Calculated properties

- PbHgTe2 (R-3m), at 3 GPa: revTPSS calculated band gap 0.00 eV
- Ti-Ni-Al compound TiNi15Al4 (P4/mmm): LAK calculated band gap 0.00 eV
- In2PAs (P-4m2): GW (G0W0@PBE) calculated band gap 0.82 eV
- TiSiC2 (P63mc): GW (G0W0@PBE) calculated band gap 1.62 eV
- cadmium zinc tin oxide (CdZnSn2O6) (R3), +1% (0001) biaxial strain, out-of-plane dimension fixed: PBE0@PBE calculated band gap 3.23 eV
- copper gallium germanide (Cu6GaGe) (Pmm2), keeping the Cu6GaSn lattice: PBEsol calculated band gap 0.00 eV
- MoSSe (P-3m1): PBE0@PBE calculated band gap 1.69 eV; vs experiment: MoSSe (Janus 1H monolayer, P3m1): optical gap = 1.75 eV (monolayer, 77 K, photoluminescence)
- ScInN2 (P4/mmm), +3.38% shear strain between [100] and [001]: GW (G0W0@PBE) calculated band gap 1.08 eV